DFT results

Task: estimate the r²SCAN, without spin-orbit coupling, over all directions result for Sn₃GeO₈ (P3₂21).
Answer: me* 0.37 m0

Q: What does phonons alone in r²SCAN, at 300 K give for Sr₂CaSn₂N₂ (P2₁/m)?
A: The mean free path of conduction electrons at room temperature with the r2SCAN meta-GGA is 12.5 nm.

Q: What does r2SCAN give for MgFeGaO₄ (P4₁22) (remark: without LO-TO splitting)?
A: The highest Γ-point phonon frequency is 719 cm^-1.

Q: What does PBEsol give for LaNbSi3 (P63/mmc)?
A: The V/N is 19.0 Å³/atom.

Q: What does r2SCAN give for MgSnO3 (R3c)?
A: The static dielectric constant ε0 is 10.6.
As measured, MgSnO3 (phase not stated) has a static permittivity of 33 (ceramic, 293 K, at 1 MHz).

Q: What does r2SCAN give for the (110) face of HfFe₂Si₂ (Pbcm)?
A: The γ_surf is 2.10 J m-2.

Task: estimate the a symmetry test for piezoelectricity result for Ca₂FeAlPO₃ (P4/nmm).
Answer: maximum energy harvesting figure of merit e31,f²/ε 0.0 GPa, hydrostatic piezoelectric charge coefficient 0.0 pC/N, maximum shear piezoelectric coefficient 0.0 pC/N and k²_max (thickness-shear mode) 0.0 %

Task: estimate the r²SCAN+U result for KNaMnO₂ (Cccm).
Answer: density ρ 3.20 g/cm³ and energy above the lowest-energy combination of other phases -19 meV atom⁻¹

Q: What does r2SCAN give for ZrTi₃N₄ (Cmmm)?
A: The magnetic moment is 0.00 μB per atom.

Task: estimate the r2SCAN result for Zn2SiO4-III (Pnma).
Answer: lattice thermal conductivity along the a axis at room temperature from the Boltzmann transport equation with r2SCAN 8.97 W m-1 K-1, lattice thermal conductivity along the b axis at room temperature (BTE, r2SCAN) 12.72 W m-1 K-1, κph ∥ c (300 K, BTE, r2SCAN) 12.72 W m-1 K-1, Λ at κ_cum/κL = 0.5 (r2SCAN phonon BTE, 300 K) 119.8 nm, κL (avg., isotopically pure, 300 K, r2SCAN-BTE) 11.79 W m-1 K-1 and relative weight of four-phonon processes in the scattering of heat-conducting phonons at room temperature (r2SCAN Boltzmann transport) 8.4 %

Task: estimate the r²SCANh result for Ba2CdTeO6 (R-3).
Answer: calculated electronic band gap 2.88 eV
In experiments on Ba2CdTeO6 (I4/m), the band gap is 3.3 eV (powder, diffuse reflectance).

Task: estimate the r²SCAN, harmonic result for Sc₈As₄S₃ (C2/m).
Answer: lowest Γ-point optical phonon frequency (r2SCAN, negative if imaginary) 107 cm^-1, highest Γ-point phonon frequency without LO-TO splitting (r2SCAN) 300 cm^-1, lowest phonon frequency at cell-doubling wave vectors from r2SCAN (negative values denote imaginary modes) 74 cm^-1, max. imag. phonon freq. (r2SCAN, listed as negative, 0 if none) 0 cm^-1, maximum phonon frequency (r2SCAN) 300 cm^-1 and mean vibrational frequency from the r²SCAN functional 202 cm^-1

Q: What does r²SCAN+rVV10 give for Cd₅SeS₄ (P2₁)?
A: The density ρ is 4.98 g/cm³, the energy above the lowest-energy combination of other phases is 1 meV atom⁻¹ and the E_coh is 2.94 eV/atom.

Q: What does r2SCAN give for Sr₇Sn(BO₃)₆ (R3̄)?
A: The formation energy from the elements is -2.95 eV/atom.

Task: estimate the r²SCAN+rVV10 result for the (010) surface of CsAgTe3 (C2/c).
Answer: VBM depth below vacuum 3.93 eV

Task: estimate the DD-RSH-CAM with spin-orbit coupling result for Ca₂Hf₃O₈ (C2/m).
Answer: calculated electronic band gap 7.56 eV

Task: estimate the r²SCAN+D4, with independent particles result for Bi4TeSe2 (R-3m).
Answer: film extinction coefficient at 193 nm 1.36 and index of refraction of the film at 193 nm 0.96

Q: What does r²SCAN+rVV10 give for the (112̄) face of Ag₂HgGeTe₃S (Cm)?
A: The γ_surf is 0.39 J m-2.

Task: estimate the HSE06 result for MgNiBr₄ (C2/m).
Answer: calculated electronic band gap 3.65 eV

Q: What does r²SCAN+rVV10 give for the (001) surface of Hg(CN)2 (I-42d)?
A: The γ_surf is 0.18 J m-2.

Q: What does r2SCAN give for Mg₂SnSe₄ (Pnma)?
A: The V/N is 25.4 Å³/atom.

Q: What does r2SCAN give for inverse trirutile Cr₂WO₆ (P4₂/mnm)?
A: The minimum optical phonon frequency at q = 0 is 93 cm^-1.

Q: What does r2SCAN give for In₂Ta₃S₆ (P6̄2m)?
A: The density ρ is 6.92 g/cm³, the energy above the lowest-energy combination of other phases is 41 meV atom⁻¹, the E_coh is 5.25 eV/atom and the D(EF) is 0.26 per eV per atom.

Task: estimate the r2SCAN result for Dy₂Hg₃ (P2₁/m).
Answer: formation energy from the elements -0.51 eV/atom